DFT (r2SCAN) gives BaPaP2O8 in C2/c, no. 15 a V/N of 13.4 Å^3/atom.
DFT (r2SCAN) predicts that HfTa5B4 in P4/m has a V/N of 12.8 Å^3/atom.
r²SCAN+U gives FeF3 in Pm-3m, no. 221 a V/N of 14.3 Å^3/atom. Measurements on FeF3 (R-3c) find a volume of 12.98 Å³/atom (diffraction).
DFT (r2SCAN) predicts that Rb4BeH6 in Cm has a V/N of 21.6 Å^3/atom.